Computed values

IrRhP4 in Pc by r²SCAN => volume 15 Å³/atom
Cs₂KRbIn₄O₄ in #1 by SOGGA => volume 25 Å³/atom
Mg₂Hg₂Te₃Se in #6 by WC => volume 32 Å³/atom
Sn2Ge3Se4Te in Cm by PET-MAD-S 1.6 (machine-learned potential) => volume 27 Å³/atom
Mg₂GaAlIn₂O₈ in #8 by MACE-MPA-0 (machine-learned potential) => volume 12 Å³/atom
ScCr₃W₂ in #8 by PBEsol => volume 14 Å³/atom
CaMgTi₄O₈ in #38 by HISS => volume 10 Å³/atom
ZnAg in #227 by HSE12 => volume 16 Å³/atom [lab value: ZnAg (Pm-3m): volume 15.72 Å³/atom (diffraction)]